Simulation summary

1. GeBiSbTe4 [I-4m2]: optB88-vdW formation energy -0.04 eV/atom
2. tetragonal Co2TlS2 [I4/mmm, tetragonal]: LDA density of states within about 0.2 eV of the Fermi level 0.799 states/eV per atom, spin polarisation near the Fermi level 9.90 %, largest spin moment on one atom 0.617 μB; vs observed: ordered moment 0.82 μB (for Co, saturated moment per Co)
3. half-Heusler YNiBi, -1.5% (001) biaxial strain: revPBE volume 22.4 Å³/atom
4. tetragonal CdCrF4 [I4/mcm, tetragonal], +3% shear, axes [110] and [001]: PBE largest spin moment on one atom 3.650 μB, energy relative to the unstrained cell 1.138 meV/atom, shear stress 0.908 GPa